First-principles data

In experiments on unstrained KFe2As2 (I4/mmm), a = 3.825, c = 13.785 Å (1.7 K, neutron powder diffraction). When KFe2As2 [I4/mmm] (-1% uniaxial strain along [100]) is calculated with DFT-PBEsol, the lattice constant c is 13.93 Å, the density is 5.306 g/cm³, the mean distance to the nearest neighbour is 2.511 Å, the shortest distance from K to its first shell of neighbours is 3.332 Å, the longest distance from K to its first shell of neighbours is 3.953 Å and the mean transverse strain is 0.410 %.

We ran DFT-PBE on Ga$_{3}$AlO$_{6}$ [R3, #146] (under biaxial strain of +4.5% in the (0001) plane) and found that its lattice constant a is 5.226 Å, its lattice constant c is 13.14 Å, its density is 5.323 g/cm³, its mean distance to the nearest neighbour is 1.981 Å, its shortest distance from Al to its first shell of neighbours is 1.952 Å and its longest distance from Al to its first shell of neighbours is 2.023 Å.

When Sr$_{2}$HfTiO$_{6}$ [P4/mmm, #123] (ε = +2.4% along [001], all other strain components zero) is calculated with DFT-PBEsol, the mean distance to the nearest neighbour is 2.151 Å, the shortest distance from O to its first shell of neighbours is 1.940 Å and the longest distance from O to its first shell of neighbours is 2.058 Å.

When HfPtS2Se2 [Pm] (-2% uniaxial strain along [010]) is calculated with PBE+D3(BJ) (remark: without LO-TO splitting), the top optical phonon is 334 cm-1.

When NbWSe$_{3}$Te [P3m1, #156] is calculated with rev-vdW-DF2, the volume is 22.3 Å³/atom.

We ran DFT-PBEsol on ZnTlGaO$_{4}$ [R3m, #160] (under 4.5 GPa) and found that its mean electron mass is 0.14 m_e.

When SnSi$_{4}$C$_{5}$ [P3m1, #156] (+2% uniaxial strain parallel to [1-100]) is calculated with DFT-PBEsol, the hole mass (harmonic mean over directions) is 0.597 m_e, the energy relative to the unstrained cell is 5.223 meV/atom and the uniaxial stress, positive in tension is 7.481 GPa.

When Janus SnSSe [P3m1] (+1% biaxial strain in the (0001) plane, other dimensions held) is calculated with DFT (LDA), the hole mass (harmonic mean over directions) is 0.597 m_e.

We ran GFN1-xTB (tight binding) on WMoS$_{4}$ [P-6m2, #187] (under biaxial strain of +2% in the (0001) plane) (remark: doubtful: it relaxed to a cell whose proportions differ from the given one's by over 8%) and found that its volume is 17.9 Å³/atom.

We ran PET-MAD-S 1.6 (machine-learned potential) on Cu$_{3}$TaAs$_{2}$I$_{2}$ [Cmm2, #35] (under biaxial strain of +1.5% in the (010) plane) and found that its volume is 25.8 Å³/atom.

When Hf$_{2}$TiN$_{2}$O [I4/mmm, #139] is calculated with SevenNet-0 (machine-learned potential), the energy of formation is -1.98 eV/atom.

When InGa3O6 [Cm] is calculated with DFT-PBE, the volume is 11.8 Å³/atom.

We ran HSEsol on TiSiC$_{2}$ [Cm, #8] (under biaxial strain of +1.6% in the (001) plane) and found that its theoretical smallest direct gap is 1.642 eV.

When cubic Tl3CeF6 [Fm-3m, #225] is calculated with DFT-PBEsol, the theoretical band gap is 0.00 eV.

We ran DFT (r2SCAN) on YAl$_{3}$InN$_{5}$ [Imm2, #44] and found that its density is 5.626 g/cm³, its mean distance to the nearest neighbour is 2.082 Å, its lattice constant a is 3.016 Å, its lattice constant b is 4.489 Å, its lattice constant c is 15.47 Å and its mean distance from the Al site to its 6 nearest neighbours is 2.112 Å.

We ran DFT-PBEsol on YScInAlO$_{6}$ [R3, #146] (+1.5% uniaxial strain parallel to [1-100]) and found that its theoretical band gap is 3.49 eV.